Calculated properties

Experimentally, unstrained ZrO2 (P21/c) has a volume of 11.88 Å³/atom (diffraction). Within DFT-PBEsol, rutile-type ZrO2 [P42/mnm] (-1% biaxial strain in the (001) plane) is found to have a mean atomic volume of 12.6 Å3/atom.
Within optB88-vdW, hexagonal CsMgCl3 [P63/mmc] ((0001) in-plane biaxial strain of -4.5%) is found to have a mean atomic volume of 25.4 Å3/atom.
Within PET-OMAD-S (machine-learned potential), ScGa2AlN4 [Cmmm] is found to have a mean atomic volume of 9.6 Å3/atom.
ordered Mg0.2Hg0.8O [R3m] was studied in DFT-PBE, where its mean atomic volume equals 17.1 Å3/atom.
LaHf2TaO8 [I-4] was studied in MACE-MPA-0 (machine-learned potential), where its mean atomic volume equals 12.6 Å3/atom.
Sr2ZrRuO6 [I4/m] was studied in DFT-PBE, where its mean atomic volume equals 13.4 Å3/atom.
When Au (Fm-3m) is measured, the volume is 16.96 Å³/atom (diffraction). Within PBE+rVV10L, body-centered cubic Au is found to have a mean atomic volume of 17.7 Å3/atom.
Within r2SCAN+rVV10, HfMoCo2Si2 [Pmn21] is found to have a mean atomic volume of 13.1 Å3/atom.
Experiment gives Li8GeO6 (P63cm) a volume of 9.37 Å³/atom (diffraction). Li8GeO6 [R-3] was studied in DFT-PBEsol, where its mean atomic volume equals 8.0 Å3/atom.
Within PET-OMat-S (machine-learned potential), Hf5Al2C3 [R-3m] is found to have a mean atomic volume of 15.9 Å3/atom.
In experiments on BeF2 (P3121), the volume is 11.21 Å³/atom (100 K, diffraction). Within DFT (r2SCAN), α-quartz BeF2 [P3121] is found to have a mean atomic volume of 10.5 Å3/atom.
When unstrained ZrCo6Ge6 (P6/mmm) is measured, the volume is 13.32 Å³/atom (diffraction). Within DFT-PBE, ZrCo6Ge6 [P6/mmm] ((0001) in-plane biaxial strain of +1%) is found to have a mean atomic volume of 13.5 Å3/atom.
In the lab, LaCuO2 (R-3m) shows a volume of 18.10 Å³/atom (diffraction). Within PBE+D3(BJ), delafossite LaCuO2 [R-3m] is found to have a mean atomic volume of 18.3 Å3/atom.
Within DFT-PBEsol, Sr2NbRuO6 [P4/mcc] is found to have a mean atomic volume of 12.4 Å3/atom.
Within DFT-PBE, MgZn2O3 [P3m1] is found to have a mean atomic volume of 12.3 Å3/atom.
Within DFT (LDA), TiSiO4 [Cmmm] is found to have a mean atomic volume of 8.9 Å3/atom.